Task: estimate the r²SCAN+DMFT at 600 K with J = 1.2 eV and a fixed double counting result for FeTe (iron monotelluride) in P6₃/mmc, No. 194 (j: 1.2, double counting: fixed, bands: r2scan, kelvin: 600).
Answer: sensitivity of the electrical resistivity to a factor-of-ten decrease in the assumed scattering rate 9 %, paramagnetic-state power factor at 600 K from dynamical mean-field theory 0.0 μW/(cm K²) and paramagnetic-state electron thermal conductivity at 600 K from dynamical mean-field theory 8.3 W/mK

Task: estimate the r²SCAN result for Ti2O2N in C2/m.
Answer: width of the transparency window above the lowest plasmon 0.00 eV, hyperbolic bandwidth 0.16 eV, chroma in the L*a*b* color space 11, lightness index L* 52, CIELAB a* 1 and yellowness (b*) 11

Q: What does phonons alone in r²SCAN, at 300 K give for Al2 Ni1 Ru1 in P4/mmm, No. 123 (spin-orbit: if heavy)?
A: The phonon-limited electrical resistivity at 300 K (r2SCAN, including any spin-orbit correction) is 4.05 micro-ohm cm and the electron mean free path λ at 300 K (r2SCAN, with any SOC correction) is 46.6 nm.

Task: estimate the HSE result for Al1 Ga2 N3 in P3m1, No. 156.
Answer: theoretical bandgap energy 3.15 eV
As measured, Al1 Ga2 N3 (alloy, P63mc) has a band gap of 4.09 eV (film, photoluminescence peak).